Calculated properties

Crystal & Symmetry & Functional & Volume [Å³ per atom] & experiment \\
\hline
AlGa$_2$Li$_3$S$_3$O$_3$ & No. 1 & PBEsol & 12.9 & - \\
WMoNbTaAs$_8$ & No. 8 & r2SCAN & 17.6 & - \\
PbAg$_2$GeS$_4$ & No. 39 & PBEsol & 23.7 & - \\
GeSb$_2$Te$_4$ & No. 166 & PBEsol & 28.8 & - \\
Al$_3$Lu & No. 194 & PBEsol & 18.1 & - \\
Ge2S3Se & P1 & PET-MAD-S 1.6 (machine-learned potential) & 25.3 & - \\
TiSSe & No. 156 & PBE+D3(BJ) & 19.4 & - \\
C49 TiSi2 & Cmcm & PBEsol & 13.9 & TiSi2 (Fddd): volume 14.14 Å³/atom (diffraction) \\
Sn$_2$ZnMgO$_6$ & No. 146 & PBE & 11.8 & - \\
CsCl-type AgLi & - & PET-OMAD-S (machine-learned potential) & 15.0 & volume 15.90 Å³/atom (diffraction) \\
ordered Hf$_{0.5}$Ti$_{0.5}$N & No. 123 & PBEsol & 10.5 & - \\
HgCaAs & No. 189 & PBE & 25.0 & - \\
NiPdGeSi & No. 25 & SevenNet-0 (machine-learned potential) & 13.9 & - \\
Ag4AuBi & C2 & LDA & 18.0 & - \\
ilmenite-type ZnGeO$_3$ & - & PET-MAD-S 1.6 (machine-learned potential) & 9.9 & - \\
SnHfO$_4$ & No. 51 & SevenNet-l3i5 (machine-learned potential) & 30.1 & - \\